When trigonal AlRu2O6 (P321, trigonal) is calculated with r2SCAN (remark: the magnetic order is undecided), the maximum on-site magnetic moment is 1.23 Bohr magnetons, the net magnetization is 0.00 T, the unsigned degree of spin polarisation at EF is 0.00 % and the energetic preference for ferromagnetism over the lowest-lying alternative ordering is -123 meV per magnetic atom.
When cubic Co3Ru (Fm-3m, cubic) is calculated with r2SCAN, the maximum on-site magnetic moment is 2.18 Bohr magnetons, the net magnetization is 1.84 T, the unsigned degree of spin polarisation at EF is 74 % and the energetic preference for ferromagnetism over the lowest-lying alternative ordering is 200 meV per magnetic atom.
We ran r2SCAN on Ni3TeO6-type Mn2FeWO6 and found that its maximum on-site magnetic moment is 4.05 Bohr magnetons, its net magnetization is 0.42 T and its energetic preference for ferromagnetism over the lowest-lying alternative ordering is -58 meV per magnetic atom.
We ran r2SCAN on tetragonal Ce2Ni5C3 (P4/mbm, tetragonal) (remark: the magnetic order is undecided) and found that its maximum on-site magnetic moment is 0.82 Bohr magnetons, its net magnetization is 0.15 T, its unsigned degree of spin polarisation at EF is 65 % and its energetic preference for ferromagnetism over the lowest-lying alternative ordering is 3 meV per magnetic atom.
When Ca5Ga2N4 (Cmce) is calculated with PBEsol (remark: the magnetic order is undecided), the maximum on-site magnetic moment is 0.04 Bohr magnetons, the net magnetization is 0.04 T and the unsigned degree of spin polarisation at EF is 65 %.
We ran r2SCAN on tetragonal Mn2Ga3 (I4/mmm, tetragonal) and found that its maximum on-site magnetic moment is 3.29 Bohr magnetons, its net magnetization is 0.00 T, its unsigned degree of spin polarisation at EF is 0.00 % and its energetic preference for ferromagnetism over the lowest-lying alternative ordering is -35 meV per magnetic atom.
We ran r2SCAN+rVV10 on tetragonal La2InO2 (I4/mmm, tetragonal) and found that its maximum on-site magnetic moment is 0.64 Bohr magnetons, its net magnetization is 0.00 T and its energetic preference for ferromagnetism over the lowest-lying alternative ordering is -31 meV per magnetic atom.
We ran r2SCAN on monoclinic Ac5Rh2O12 (C2/m, monoclinic) (remark: the magnetic order is undecided) and found that its maximum on-site magnetic moment is 0.70 Bohr magnetons, its net magnetization is 0.11 T and its energetic preference for ferromagnetism over the lowest-lying alternative ordering is -4 meV per magnetic atom.
When orthorhombic YCrGeO5 (Pbam, orthorhombic) is calculated with HSE06, the maximum on-site magnetic moment is 2.39 Bohr magnetons, the net magnetization is 0.00 T and the energetic preference for ferromagnetism over the lowest-lying alternative ordering is -39 meV per magnetic atom.
When orthorhombic Fe2Co (Cmcm, orthorhombic) is calculated with r2SCAN, the maximum on-site magnetic moment is 3.00 Bohr magnetons, the net magnetization is 2.49 T, the unsigned degree of spin polarisation at EF is 24 % and the energetic preference for ferromagnetism over the lowest-lying alternative ordering is 174 meV per magnetic atom. When Fe2Co (phase not stated) is measured, the saturation magnetisation is 2.43 T (298 K, saturation induction, approximate composition).
When ZrFe3Ge2 (Pmmn) is calculated with r2SCAN, the maximum on-site magnetic moment is 2.99 Bohr magnetons, the net magnetization is 0.81 T, the unsigned degree of spin polarisation at EF is 0.00 % and the energetic preference for ferromagnetism over the lowest-lying alternative ordering is -31 meV per magnetic atom.
We ran r2SCAN+U+rVV10 on rhombohedral GdCuO2 (R-3m, rhombohedral) and found that its maximum on-site magnetic moment is 6.85 Bohr magnetons, its net magnetization is 0.00 T and its energetic preference for ferromagnetism over the lowest-lying alternative ordering is -5 meV per magnetic atom.
We ran r2SCAN+rVV10 on trigonal MgMnTe2 (P-3m1, trigonal) and found that its maximum on-site magnetic moment is 4.45 Bohr magnetons, its net magnetization is 0.00 T and its energetic preference for ferromagnetism over the lowest-lying alternative ordering is -15 meV per magnetic atom.
We ran r2SCANh on triclinic Cd15Be8RuO24 (P1, triclinic) (remark: the magnetic order is undecided) and found that its maximum on-site magnetic moment is 2.45 Bohr magnetons and its net magnetization is 0.08 T.
We ran HSE06 on gamma-sodium ferrite and found that its maximum on-site magnetic moment is 3.74 Bohr magnetons, its net magnetization is 0.00 T and its energetic preference for ferromagnetism over the lowest-lying alternative ordering is -289 meV per magnetic atom. Experimentally, NaFeO2 (R-3m) has a saturation moment per atom of 1.25 μB (in a saturating field, pulsed-field magnetization to 25 T). Experimentally, NaFeO2 (β, Pna21) has an ordered moment of 4.2 μB (for Fe, 290 K).
When monoclinic Cu16Zn8Sn7WS32 (Cm, monoclinic) is calculated with r2SCANh (remark: the magnetic order is undecided), the maximum on-site magnetic moment is 1.00 Bohr magnetons and the net magnetization is 0.02 T.
We ran r2SCAN on monoclinic VPd15B8 (Cm, monoclinic) and found that its maximum on-site magnetic moment is 1.78 Bohr magnetons, its net magnetization is 0.10 T, its unsigned degree of spin polarisation at EF is 8 % and its energetic preference for ferromagnetism over the lowest-lying alternative ordering is 11 meV per magnetic atom.
When monoclinic Gd12BiNb3O28 (C2/m, monoclinic) is calculated with r2SCAN (remark: the magnetic order is undecided), the maximum on-site magnetic moment is 6.88 Bohr magnetons, the net magnetization is 0.54 T and the energetic preference for ferromagnetism over the lowest-lying alternative ordering is -2 meV per magnetic atom.
When monoclinic Ni2V4O9 (Cc, monoclinic) is calculated with r2SCAN, the maximum on-site magnetic moment is 1.55 Bohr magnetons, the net magnetization is 0.16 T and the energetic preference for ferromagnetism over the lowest-lying alternative ordering is -42 meV per magnetic atom.
When orthorhombic Ba3IrO5 (Immm, orthorhombic) is calculated with r2SCAN (remark: the magnetic order is undecided), the maximum on-site magnetic moment is 0.25 Bohr magnetons, the net magnetization is 0.04 T, the unsigned degree of spin polarisation at EF is 16 % and the energetic preference for ferromagnetism over the lowest-lying alternative ordering is 0.0 meV per magnetic atom.
We ran r2SCAN on Fe2Co3Ge (P-3m1) and found that its maximum on-site magnetic moment is 3.16 Bohr magnetons, its net magnetization is 1.83 T, its unsigned degree of spin polarisation at EF is 39 % and its energetic preference for ferromagnetism over the lowest-lying alternative ordering is 106 meV per magnetic atom.
When hexagonal Ce7Rh3 (P63mc, hexagonal) is calculated with r2SCAN, the maximum on-site magnetic moment is 0.96 Bohr magnetons, the net magnetization is 0.34 T, the unsigned degree of spin polarisation at EF is 40 % and the energetic preference for ferromagnetism over the lowest-lying alternative ordering is 7 meV per magnetic atom.
When KCrO2 (P63/mmc) is calculated with r2SCAN, the maximum on-site magnetic moment is 2.44 Bohr magnetons, the net magnetization is 0.00 T and the energetic preference for ferromagnetism over the lowest-lying alternative ordering is -12 meV per magnetic atom.
We ran r2SCAN on cubic HoZrCo4 (F-43m, cubic) (remark: 4f moments left out) and found that its maximum on-site magnetic moment is 1.34 Bohr magnetons, its net magnetization is 0.48 T, its unsigned degree of spin polarisation at EF is 23 % and its energetic preference for ferromagnetism over the lowest-lying alternative ordering is 36 meV per magnetic atom.